HSE06+D3 predicts that Sr$_5$Nb$_4$O$_{15}$ (strontium niobium oxide) (P$\bar{3}$c1, no. 165) has a mean atomic volume of 13 A^3/atom. As measured, Sr5Nb4O15 (P-3c1) has a volume of 13.30 Å³/atom (293 K, diffraction).
RPBE predicts that B2 RuGa (Pm$\bar{3}$m, no. 221) has a mean atomic volume of 14 A^3/atom. As measured, it has a volume of 13.64 Å³/atom (diffraction).
PBE gives AgNbO3 (Pbcm) a mean atomic volume of 13 A^3/atom. Experiment gives it a volume of 12.15 Å³/atom (292 K, diffraction).
B3LYP predicts that c-elemental silicon has a mean atomic volume of 21 A^3/atom. Experiment gives Si (Fd-3m) a volume of 20.02 Å³/atom (diffraction).
HSE06+D3 predicts that β-Ge3N4 (P63/m) has a mean atomic volume of 12 A^3/atom.
vdW-DF3-opt2 predicts that scacchite (manganous chloride) has a mean atomic volume of 22 A^3/atom.
PBEsol gives ZnCr$_2$Se$_4$ (zinc chromium selenide) (Fd$\bar{3}$m, no. 227) a mean atomic volume of 20 A^3/atom.
vdW-DF3-opt2 predicts that cubic tantalum(IV) carbide has a mean atomic volume of 11 A^3/atom. Experimentally, TaC (Fm-3m) has a volume of 11.04 Å³/atom (diffraction).